Task: estimate the PET-OMat-S (machine-learned potential) result for In<sub>5</sub>AlN<sub>6</sub> (space group No. 157).
Answer: bulk modulus K 131 GPa

Q: What does SevenNet-l3i5 (machine-learned potential) give for Ni<sub>4</sub>GeSi<sub>3</sub> (space group No. 146)?
A: The bulk modulus K is 164 GPa.

Task: estimate the PET-OMat-S (machine-learned potential) result for Fe<sub>5</sub>Co<sub>4</sub>Pd (space group No. 83).
Answer: bulk modulus K 172 GPa

Q: What does PET-OMAD-S (machine-learned potential) give for Ti<sub>2</sub>NbMoAl<sub>12</sub> (space group No. 47)?
A: The bulk modulus K is 116 GPa.

Task: estimate the SevenNet-0 (machine-learned potential) result for RuNi<sub>3</sub>Si<sub>4</sub> (space group No. 146).
Answer: bulk modulus K 178 GPa

Q: What does PET-OMat-S (machine-learned potential) give for ScRh (space group No. 221) (lattice parameters set to YRh values)?
A: The bulk modulus K is 59 GPa.

Q: What does PET-OMAD-S (machine-learned potential) give for Sn2Pb3Si3 (space group R3m)?
A: The bulk modulus K is 44 GPa.

Q: What does DFT (PBE) give for ScBN<sub>2</sub> (space group No. 123)?
A: The bulk modulus K is 200 GPa.

Task: estimate the GFN1-xTB (tight binding) result for Ge<sub>5</sub>Si<sub>9</sub> (space group No. 8).
Answer: bulk modulus K 79 GPa

Task: estimate the PET-OMAD-S (machine-learned potential) result for Hf<sub>3</sub>Zr<sub>2</sub>N<sub>5</sub> (space group No. 71).
Answer: bulk modulus K 258 GPa

Q: What does PET-OMat-S (machine-learned potential) give for MnFeSb (space group P4/nmm)?
A: The bulk modulus K is 86 GPa.

Q: What does DFT (PBEsol) give for Hg<sub>2</sub>SeTe (space group No. 115)?
A: The bulk modulus K is 46 GPa.

Q: What does MACE-MPA-0 (machine-learned potential) give for Hf<sub>2</sub>NbO<sub>6</sub> (space group No. 164)?
A: The bulk modulus K is 272 GPa.

Task: estimate the PET-OMat-S (machine-learned potential) result for Rb2Ge2Cl3I3 (space group Pmmm).
Answer: bulk modulus K 21 GPa

Task: estimate the DFT (PBE) result for LaBiAl2O6 (space group P4/mmm).
Answer: bulk modulus K 191 GPa

Q: What does MACE-MPA-0+D3(BJ) (machine-learned potential) give for NbAs (space group No. 109)?
A: The bulk modulus K is 237 GPa.
Experimentally, it has a bulk modulus of 179.6 GPa (tetragonal, powder, 300 K, high-pressure XRD).

Task: estimate the DFT (PBE) result for Ruddlesden-Popper Sr2HfO4 (space group I4/mmm) (at 4 GPa).
Answer: bulk modulus K 141 GPa

Task: estimate the PET-OMat-S (machine-learned potential) result for Ti<sub>3</sub>Co<sub>3</sub>GeSi<sub>2</sub> (space group No. 174).
Answer: bulk modulus K 173 GPa

Task: estimate the SevenNet-l3i5 (machine-learned potential) result for Ca<sub>3</sub>Ga (space group No. 225).
Answer: bulk modulus K 26 GPa

Task: estimate the PBE+D3(BJ) result for Zr<sub>2</sub>SSe<sub>3</sub> (space group No. 164).
Answer: bulk modulus K 41 GPa

Task: estimate the AM05 result for hcp Sr (space group P63/mmc).
Answer: bulk modulus K 12 GPa
Experimentally, Sr (Fm-3m) has a bulk modulus of 12.4 GPa (quoted experiment).

Q: What does optB88-vdW give for GeSSe (space group No. 156)?
A: The bulk modulus K is 38 GPa.

Q: What does MACE-MPA-0 (machine-learned potential) give for Ti3TaCo12 (space group R-3m)?
A: The bulk modulus K is 197 GPa.

Task: estimate the PET-OMat-S (machine-learned potential) result for CrTiWN3 (space group P3m1).
Answer: bulk modulus K 274 GPa